{"formula": "Ge2SSe", "case": "sheet, +4% biaxial strain in its plane", "xc": "WC", "remark": "without LO-TO splitting", "highest optical phonon frequency at Γ [cm⁻¹]": 318}
{"formula": "NiAg", "sg": "R-3m", "xc": "EAM (force field)", "remark": "without LO-TO splitting", "highest optical phonon frequency at Γ [cm⁻¹]": 225}
{"formula": "hexagonal germanium dioxide", "lab value": "highest zone-centre phonon = 960 cm⁻¹ (Raman)", "xc": "PBE", "remark": "without LO-TO splitting", "highest optical phonon frequency at Γ [cm⁻¹]": 882}
{"formula": "beta-silicon nitride", "sg": "P63/m", "case": "P63 starting geometry", "lab value": "highest zone-centre phonon = 1047 cm⁻¹ (Raman)", "xc": "PBEsol", "remark": "without LO-TO splitting", "highest optical phonon frequency at Γ [cm⁻¹]": 1043}
{"formula": "ordered In0.75Ga0.25Se", "sg": "I-42m", "case": "using the In3GaTe4 cell parameters", "xc": "PBE", "remark": "without LO-TO splitting", "highest optical phonon frequency at Γ [cm⁻¹]": 223}
{"formula": "CuNb2MoCo8", "sg": "P-4m2", "xc": "MACE-MPA-0 (machine-learned potential)", "remark": "without LO-TO splitting", "highest optical phonon frequency at Γ [cm⁻¹]": 308}
{"formula": "RePtSb", "sg": "F-43m", "case": "on the lattice of MnPtSb", "xc": "PBEsol", "remark": "without LO-TO splitting", "highest optical phonon frequency at Γ [cm⁻¹]": 161}
{"formula": "InAlSb2", "sg": "P3m1", "xc": "PET-OMat-S (machine-learned potential)", "remark": "without LO-TO splitting", "highest optical phonon frequency at Γ [cm⁻¹]": 290}
{"formula": "Zn2SbI", "sg": "P-6m2", "case": "pressurized to 0.5 GPa", "xc": "revPBE", "remark": "without LO-TO splitting", "highest optical phonon frequency at Γ [cm⁻¹]": 144}
{"formula": "CuSnCd2O4", "sg": "P4mm", "xc": "PBE", "remark": "without LO-TO splitting", "highest optical phonon frequency at Γ [cm⁻¹]": 521}
{"formula": "2H-germanium", "case": "+3.6% (0001) biaxial strain, out-of-plane dimension fixed", "lab value": "unstrained Ge (4-layer polytype, P63/mmc): highest zone-centre phonon = 299 cm⁻¹ (powder, Raman)", "xc": "rev-vdW-DF2", "remark": "without LO-TO splitting", "highest optical phonon frequency at Γ [cm⁻¹]": 267}
{"formula": "antiperovskite PbCa3O", "case": "uniaxial strain ∥ [110]: +2%, transverse dimensions constant", "xc": "r2SCAN", "remark": "without LO-TO splitting", "highest optical phonon frequency at Γ [cm⁻¹]": 293}
{"formula": "ordered Hg0.5Zn0.5Te", "sg": "P3m1", "case": "+0.5% strain applied along the [0001] axis", "xc": "PET-OMat-S (machine-learned potential)", "remark": "without LO-TO splitting", "highest optical phonon frequency at Γ [cm⁻¹]": 162}
{"formula": "Sr2AsF", "sg": "P4/mmm", "case": "-3% biaxial strain in the (001) plane, other dimensions held", "xc": "LDA", "remark": "without LO-TO splitting", "highest optical phonon frequency at Γ [cm⁻¹]": 326}
{"formula": "ZnBe3O4", "sg": "Amm2", "case": "+2.25% strain applied along the [010] axis", "xc": "PBE", "remark": "without LO-TO splitting", "highest optical phonon frequency at Γ [cm⁻¹]": 871}
{"formula": "SnCd3S2Se2", "sg": "P3m1", "xc": "RPBE", "remark": "without LO-TO splitting", "highest optical phonon frequency at Γ [cm⁻¹]": 260}
{"formula": "GaYP2", "sg": "P-4m2", "xc": "PET-OMAD-S+D3(BJ) (machine-learned potential)", "remark": "without LO-TO splitting", "highest optical phonon frequency at Γ [cm⁻¹]": 345}
{"formula": "wurtzite gallium nitride", "case": "+1% strain applied along the [1-100] axis", "lab value": "unstrained GaN (P63mc): highest zone-centre phonon = 692 cm⁻¹ (300 K, inelastic x-ray scattering)", "xc": "PBEsol", "remark": "without LO-TO splitting", "highest optical phonon frequency at Γ [cm⁻¹]": 674}
{"formula": "bismuth vanadate", "sg": "P2/m", "lab value": "BiVO4 (monoclinic scheelite (clinobisvanite), C2/c): highest zone-centre phonon = 826 cm⁻¹ (powder, Raman spectroscopy)", "xc": "MACE-MPA-0 (machine-learned potential)", "remark": "doubtful: it relaxed to a cell whose proportions differ from the given one's by over 8%; without LO-TO splitting", "highest optical phonon frequency at Γ [cm⁻¹]": 534}
{"formula": "Cd2SeTe", "sg": "P-4m2", "xc": "optB88-vdW", "remark": "without LO-TO splitting", "highest optical phonon frequency at Γ [cm⁻¹]": 159}
{"formula": "α-germanium telluride", "sg": "R3m", "case": "(0001) in-plane biaxial strain of +1.5%", "lab value": "unstrained GeTe (rhombohedral ferroelectric, R3m): highest zone-centre phonon = 127 cm⁻¹ (Raman scattering)", "xc": "PET-OMat-S (machine-learned potential)", "remark": "without LO-TO splitting", "highest optical phonon frequency at Γ [cm⁻¹]": 141}
{"formula": "SrPbZr2O6", "sg": "I-42m", "xc": "SevenNet-l3i5 (machine-learned potential)", "remark": "without LO-TO splitting", "highest optical phonon frequency at Γ [cm⁻¹]": 768}
{"formula": "rutile (titanium dioxide)", "lab value": "highest zone-centre phonon = 826 cm⁻¹ (rutile, Raman-active B2g mode)", "xc": "PBEsol", "remark": "without LO-TO splitting", "highest optical phonon frequency at Γ [cm⁻¹]": 794}
{"formula": "Hf2InKO6", "sg": "P4/mmm", "xc": "SevenNet-0 (machine-learned potential)", "remark": "without LO-TO splitting", "highest optical phonon frequency at Γ [cm⁻¹]": 736}
{"formula": "Li4SrCTe", "sg": "R3m", "xc": "PET-MAD-S 1.6 (machine-learned potential)", "remark": "without LO-TO splitting", "highest optical phonon frequency at Γ [cm⁻¹]": 513}
{"formula": "HfSeS", "sg": "P-3m1", "case": "(0001) in-plane biaxial strain of +1.5%", "xc": "PBE+D3(BJ)", "remark": "without LO-TO splitting", "highest optical phonon frequency at Γ [cm⁻¹]": 312}
{"formula": "ordered LiCl0.8Br0.2", "sg": "I4/mmm", "lab value": "LiCl0.8Br0.2 (alloy, Fm-3m): highest zone-centre phonon = 189 cm⁻¹ (film, 295 K, far-infrared transmission minimum)", "xc": "PBEsol", "remark": "without LO-TO splitting", "highest optical phonon frequency at Γ [cm⁻¹]": 368}
{"formula": "MoS2", "case": "sheet, +1.6% uniaxial strain in its plane, at right angles to a shortest lattice vector, other dimensions held", "xc": "PBEsol", "remark": "without LO-TO splitting", "highest optical phonon frequency at Γ [cm⁻¹]": 469}
{"formula": "CaF2", "sg": "Pmc21", "case": "+1.12% shear strain between [100] and [010]", "lab value": "unstrained CaF2 (fluorite, Fm-3m): highest zone-centre phonon = 323 cm⁻¹ (single crystal, 300 K, Raman spectroscopy)", "xc": "PBE", "remark": "without LO-TO splitting", "highest optical phonon frequency at Γ [cm⁻¹]": 391}
{"formula": "periclase (magnesium oxide)", "case": "(111) in-plane biaxial strain of +3%", "lab value": "unstrained MgO (rocksalt, Fm-3m): highest zone-centre phonon = 396 cm⁻¹ (single crystal, 300 K, infrared spectroscopic ellipsometry)", "xc": "PBE", "remark": "without LO-TO splitting", "highest optical phonon frequency at Γ [cm⁻¹]": 320}
{"formula": "CuAu-ordered InGaSb2", "sg": "P-4m2", "xc": "r2SCAN", "remark": "without LO-TO splitting", "highest optical phonon frequency at Γ [cm⁻¹]": 199}
{"formula": "Al3GaSc2N6", "sg": "P3m1", "xc": "PET-OMAD-S+D3(BJ) (machine-learned potential)", "remark": "without LO-TO splitting", "highest optical phonon frequency at Γ [cm⁻¹]": 769}